Simulation summary

Experiment gives GaSe (P63mc) a volume of 24.41 Å³/atom (diffraction).
Task: estimate the r²SCAN+D3(BJ) result for delta-GaSe (P63mc).
Answer: volume 24 Å³ per atom

Q: What does GGA-PBE give for Ti₂ScKO₆ (Pmm2)?
A: The volume is 13 Å³ per atom.

Q: What does r²SCAN give for a 2D sheet of In₂Te₂S (remark: doubtful: it includes the strain energy of another functional's geometry)?
A: The ΔHf is -0.4 eV/atom.

Q: What does LDA give for TiSiC₂ (Cm) (biaxial ε∥ = +1.6%, (001) plane)?
A: The computed Eg (direct) is 0.935 eV.

Q: What does r²SCAN+D3(BJ) give for BrF3 (Cmc21) (+3% uniaxial strain along [001])?
A: The hole eff. mass (directional harmonic avg.) is 1.874 m_0, the elastic strain energy is 0.904 meV/atom and the σ (uniaxial, tension positive) is 0.750 GPa.

Q: What does LDA give for Al₂NiTa (I4̄m2) (+1% [110] uniaxial strain)?
A: The volume is 14 Å³ per atom.

Task: estimate the LDA result for CuCoAl₂ (P4/mmm) (+0.8% [110] uniaxial strain).
Answer: frequency of the lowest Γ-point optical mode (negative values denote imaginary frequencies) 165.1 1/cm

In the lab, unstrained TiSrO3 (Pm-3m) shows a volume of 11.91 Å³/atom (diffraction).
Task: estimate the LDA result for tausonite (TiSrO₃) (-3% [001] uniaxial strain).
Answer: volume 11 Å³ per atom